First-principles data

- wurtzite CuCl (P63mc, #186): PBE cell volume per atom 20.0 Å³ per atom [experiment: volume = 21.25 Å³/atom (diffraction)]
- MoSSe (P-6m2, #187), uniaxial [11-20] strain of -0.5%: PBE+D3(BJ) cell volume per atom 18.4 Å³ per atom
- CoAg2Cu5 (P3m1, #156), uniaxial [1-100] strain of -2.25%: PBE cell volume per atom 13.4 Å³ per atom
- InSc3O6 (R-3, #148): MACE-MPA-0 (machine-learned potential) cell volume per atom 12.3 Å³ per atom